With HISS+SOC, we obtain for a (001)-oriented slab of Mg$_2$Zr$_2$Zn (thickness ≈ 10 Å, indices referred to the ordered cell, Cd substituted for the outermost Mg) a workfunction of 3.48 eV.
Calculations on the (101) surface of AgAl$_4$ (I4/mmm) (11.4 Å thick film) with PBEsol yield a surface formation energy of 1.10 J/m2.
Calculations on Zr-site Sn (next to 2 C and 4 N) in Hf$_3$Zr$_3$CN$_3$ (P1) (sublattice concentration 1/9) with PBEsol yield a density of states N(E) averaged over approximately E$_F$ ± 0.4 eV of 0.485 states/eV per atom.
Calculations on the (11$\bar{2}$0) surface of MoRuGe (P$\bar{6}$m2) (4.2 Å thick film) with PBEsol yield a surface formation energy of 2.33 J/m2.
Calculations on the (11-20) surface of InGaAs2 (R-3m) (3.9 Å film) with PBEsol yield a surface formation energy of 0.49 J/m2.
Calculations on Mg$_2$AgGa$_8$ (P4/mmm) with HSE03 yield a density of states N(E) averaged over approximately E$_F$ ± 0.4 eV of 0.327 states/eV per atom.
Calculations on Zn-site Au in ZnPbF$_6$ (R$\bar{3}$) (sublattice concentration 1/4) with LDA yield a net spin magnetic moment per cell of 1.068 μ_B and a max. atomic spin moment m$_s$ of 0.628 μ_B.
With PBEsol, we obtain for a neutral Fe-on-I antisite in K2FeO6I (Fm-3m) (40-atom cell) (remark: not the ground state; doubtful: the moment doesn't fit the electron count, so bands are partly filled on this k-mesh) a calculated ε(lowest unoccupied) − ε(highest occupied) of 0.000 eV.
Calculations on neutral interstitial Ga in BaGaAlS$_4$ (P4/nbm) (28-atom supercell) with r²SCAN+D3(BJ) yield a net spin magnetic moment per cell of 1 μ_B and a max. atomic spin moment m$_s$ of 0.420 μ_B.
Calculations on strontium hexaferrite (SrFe$_{12}$O$_{19}$) with r²SCAN yield an a-axis lattice constant of 5.864 angstrom and a lattice parameter c of 22.73 angstrom. In the lab, it shows a = 5.886, c = 23.054 Å (293 K, diffraction).
Calculations on the (111) surface of Sc$_6$Sn$_2$N (Fm$\bar{3}$m) (5.1 Å thick film) with HSE12 yield a workfunction of 4.10 eV.
Calculations on Br substituting for Se in a sheet of Ge2SeTe (under +0.75% of biaxial strain in its plane, 11.1% Br) with PBEsol yield a geometric thickness (center to center of the outermost atoms) of 3.074 angstrom, an average of the 3 shortest interatomic distances from the doping site of 2.975 angstrom and a relative change in area per atom of 0.000 %.
With r²SCAN+D3(BJ), we obtain for ordered GaSe$_{0.5}$S$_{0.5}$ (R3m) an a-axis lattice constant of 3.667 angstrom and a lattice parameter c of 23.64 angstrom.
With r²SCAN, we obtain for Li₂HgSnTe₄ (#121) an a-axis lattice constant of 6.406 angstrom and a lattice parameter c of 12.85 angstrom.
With LDA, we obtain for Zr substituting for Nb in L12 NbRu3 (Pm-3m) (25% Zr) a density of states N(E) averaged over approximately E$_F$ ± 0.4 eV of 1.088 states/eV per atom.
Calculations on the (010) surface of La$_6$P$_5$S (C2/m) (12.6 Å thick film) with PBEsol yield a calculated E$_{gap}$ of 0.00 eV.
With HISS, we obtain for the (100) surface of BeZnGe2As4 (I-4) (8.3 Å film) a valence band maximum below the vacuum level of 5.52 eV.
Calculations on the (001) surface of BaSr2Pd (Cmcm) (10.4 Å film) with HSE12s yield a density of states N(E) averaged over approximately E$_F$ ± 0.2 eV of 0.776 states/eV per atom.
Calculations on Li6Ce2Bi3As (Cm) with PET-OMat-S (machine-learned potential) yield a Voigt–Reuss–Hill shear modulus of 27.37 GPa, a polycrystalline Young's modulus (Hill) of 65.93 GPa, a frequency of the highest optical mode at Γ in the computed cell of 378.6 1/cm, a ΔE$_{mix}$ vs. P$\bar{3}$m1 Li$_3$CeAs$_2$ and P$\bar{3}$m1 Li$_3$CeBi$_2$ of 18.50 meV per atom, a VRH Poisson's ratio of 0.204 and a speed of sound (longitudinal, polycrystalline) of 3.439 km s⁻¹.
Calculations on a neutral Ag vacancy defect in AgSn$_2$InTe$_4$ (P2/m) (32-atom supercell) with r²SCAN+SOC yield a density of states N(E) averaged over approximately E$_F$ ± 0.4 eV of 0.375 states/eV per atom.
With PBEsol, we obtain for the (010) surface of V$_5$Ni (Cmmm) (6.0 Å thick film) a density of states N(E) averaged over approximately E$_F$ ± 0.2 eV of 1.913 states/eV per atom.
With r²SCAN, we obtain for the (11$\bar{2}$0) surface of Ta$_2$NbWC$_2$ (P3m1) (4.6 Å thick film) a workfunction of 3.63 eV.
Calculations on the (11$\bar{2}$0) surface of CaAuP (P6$_3$/mmc) (4.2 Å thick film) with mBEEF yield a CBM depth below vacuum of 3.37 eV.
Calculations on PdSeO3 (C2/m) with MS0 yield a calculated E$_g$^dir of 1.219 eV.